First-principles data

Crystal, Space group, Case, Method, Remark, Result, measured
orthorhombic AsIn2N, "Pmc2_1, no. 26", "(110) slab, 6.7 Å thick film", r2SCAN meta-GGA, -, theoretical Eg (direct) 1.149 eV, -
orthorhombic Ge3MoPt2, "Pmc2_1, no. 26", "(110) slab, 10.1 Å thick film", WC, doubtful: it includes the strain energy of another functional's geometry, surface energy γ 1.8 J/m2, -
AsRhTi, -, "(110)-oriented film, thickness: approx. 8 Å, indexing: ordered cell", DFT-LDA, doubtful: the gap is so narrow that the bands may be crossed or inverted, theoretical energy gap 0.1 eV, -
MgAg2Cu, Fmmm, -, HSE06 hybrid DFT, -, theoretical energy gap 0.0 eV, -
tetragonal Al2Pd5Y, "I4/mmm, no. 139", "(100) slab, 4.1 Å thick film", BEEF-vdW, -, WF 4.3 eV, -
monoclinic AlC2Ti3VZn, "Cm, no. 8", -, MACE-MPA-0 (machine-learned potential), -, compression modulus 141 GPa, -
LaRh2GaGe, I4mm, "Cu substituting for Ga, 1 in 5", PET-OMat-S (machine-learned potential), -, energy of substitution 1.3 eV, -
triclinic LiC2HO2, "P-1, no. 2", -, r2SCAN meta-GGA, -, lattice constant a 3.329 Å; b lattice parameter 4.930 Å; c 7.443 Å, "a = 3.339, b = 4.93, c = 7.474 Å (120 K, X-ray diffraction, on the paper's own axes)"